Calculated properties

NiAs-type VP (space group P63/mmc); rev-vdW-DF2 (remark: doubtful); mean Fermi velocity ⟨v$_F$⟩ 2.482 10⁵ m/s
TiPdGe (space group P$\bar{6}$2m), (10$\bar{1}$0)-oriented surface, 7.6 Å thick film; DFT-PBE (remark: doubtful); D(E) averaged from about 0.2 eV below to about 0.2 eV above E$_F$ 0.624 states/eV per atom
Cs$_3$Rb$_2$Ca$_2$As$_3$ (space group Imm2); DFT-r2SCAN; bulk modulus B 20 GPa
spinel Lu$_2$CdSe$_4$; DFT-PBEsol; lattice constant a 11.45 Å; vs experiment: a = 11.5 Å (spinel)
LiFeP (space group P4/nmm), (100)-oriented surface, 3.6 Å thick film; PET-OMat-S (machine-learned potential); surface energy γ 1.39 J/m²
wurtzite magnesium selenide (space group P6$_3$mc), (11$\bar{2}$0)-oriented surface, 8.4 Å thick film; revTPSS (remark: doubtful: it includes the strain energy of another functional's geometry); surface energy γ 0.45 J/m²
zinc-blende gallium monoarsenide (space group F$\bar{4}$3m), (110)-oriented surface, 12.2 Å thick film; MS2 (remark: doubtful: it includes the strain energy of another functional's geometry); surface energy γ 0.70 J/m²; vs experiment: surface energy 0.86 J/m² (zinc-blende, (110) face)
antiperovskite Y$_3$TlC (space group Pm$\bar{3}$m), $\mathrm{Ga_{Tl}}$ center, 1 out of 8; DFT-PBEsol; energy of substitution 0.23 eV
CuAu-ordered Ga$_2$AsP; GFN1-xTB (tight binding); bulk modulus B 63 GPa
In2AlAs3 (space group Pm); DFT-PBEsol (remark: doubtful: the gap is so narrow that the bands may be inverted); hole effective mass (harmonic mean over directions) 0.057 m_0
ScAgCdAl (space group F$\bar{4}$3m), (110)-oriented surface, 7.0 Å thick film; DFT-PBEsol; surface energy γ 1.15 J/m²
Sn$_5$Si$_7$ (space group P1), $\mathrm{Cu_{i}}^{0}$ center, 24-atom simulation cell; DFT-PBEsol; maximum host-atom displacement 0.946 Å
monoclinic Nb$_6$C$_5$; DFT-PBEsol; lattice constant a 5.449 Å; b 9.416 Å; c lattice constant 5.435 Å; cell angle beta (conventional cell) 109.6 °; vs experiment: a = 5.447, b = 9.435, c = 5.447 Å (diffraction, on the paper's own axes)
BiSb$_3$Se$_3$Te$_3$ (space group Cm), two-dimensional structure, 1-layer; PET-OMat-S+D3(BJ) (machine-learned potential); energy of cleavage 0.38 J/m²
Li$_2$PdGa (space group F$\bar{4}$3m), (110)-oriented surface, 8.5 Å thick film; DFT-PBEsol; average nearest-neighbor distance 2.531 Å; slab thickness d between the centres of the outermost atoms 7.030 Å; minimum atomic pair distance r$_{min}$ 2.473 Å
YC$_2$ (yttrium dicarbide) (space group Immm), with +1% equibiaxial strain applied parallel to (100); DFT-PBE; lattice constant a 3.656 Å; b 3.714 Å; c lattice constant 6.253 Å